Calculated properties

| crystal | symmetry | theory | calculated band gap [eV] | experiment |
|---|---|---|---|---|
| CaGeI4 | P21/m, no. 11 | hybrid DFT (HSE06) | 3.10 | - |
| calcium cobalt oxide Ca3Co2O6 | R-3c, no. 167 | DFT (r2SCAN) | 0.34 | Ca3Co2O6 (R-3c): band gap = 1.55 eV (film, 100 nm, optical absorption) |
| lutetium iodide LuI3 | P63/mmc, no. 194 | hybrid DFT (HSE06) | 2.97 | LuI3 (R-3): band gap = 4.2 eV |
| alpha-GaAgO2 | R-3m, no. 166 | r2SCAN+rVV10 | 1.10 | optical gap = 2.38 eV (optical onset) |
| strontium gallium niobium oxide Sr2GaNbO6 | Fm-3m, no. 225 | DFT (r2SCAN) | 3.81 | Sr2GaNbO6 (I4/m): band gap = 3.8 eV (powder, diffuse reflectance) |
| Na3As | P63/mmc | GW (G0W0 from r2SCAN) | 1.17 | - |
| lithium magnesium boride Li2MgB4 | R-3m, no. 166 | DFT (r2SCAN) | 0.00 | - |
| gallium phosphide GaP | - | evGW0 | 2.48 | band gap = 2.26 eV (zinc blende, indirect) |
| NaMg2TcN4 | Pmn21 | DFT (r2SCAN) | 2.35 | - |
| ilmenite-type TlSbO3 | R-3, no. 148 | r2SCAN+rVV10 | 2.75 | - |
| Ge3Se2Br2 | P21, no. 4 | hybrid DFT (HSE06) | 1.50 | - |
| BaS2 | I4/mcm | hybrid DFT (HSE06) | 2.37 | BaS2 (C2/c): optical gap = 2.7 eV (give or take 0.1, taken as an indirect gap, at room temperature, from a Tauc plot of transmittance, on a polycrystalline film) |
| rubidium hafnium fluoride RbHfF5 | Cmce, no. 64 | DFT (r2SCAN) | 7.53 | - |
| rubidium aluminum molybdenum oxide RbAlMo2O8 | P-3m1, no. 164 | r2SCAN+rVV10 | 4.36 | - |
| AgCs2SbBr6 double perovskite | Fm-3m, no. 225 | DD-r2SCANH with spin-orbit coupling | 2.00 | band gap = 1.64 eV (double perovskite, indirect) |
| Ta2H7SiAs3O18 | P1, no. 1 | GW (G0W0 from r2SCAN) | 6.75 | - |
| platinum zinc germanide Pt2ZnGe2 | P-3m1, no. 164 | DFT (r2SCAN) | 0.00 | - |
| Na2KPO4 | I-42m, no. 121 | hybrid DFT (HSE06) | 6.27 | - |
| ThFe5 | P6/mmm | DFT (r2SCAN) | 0.00 | - |
| H3OMgF3 | R3, no. 146 | DFT (PBEsol) | 6.52 | - |
| Ca3AsBr3 | Pm-3m | HSE06+D3 | 2.43 | - |
| barium lead zirconium oxide BaPbZr2O6 | Amm2, no. 38 | hybrid DFT (HSE06) | 4.99 | - |
| intermetallic Li3AuSn | R3m, no. 160 | r2SCAN+rVV10 | 0.00 | - |
| tetragonal Rb2TeI6 | - | hybrid DFT (HSE06) | 1.97 | optical gap = 1.46 eV (300 K, diffuse reflectance) |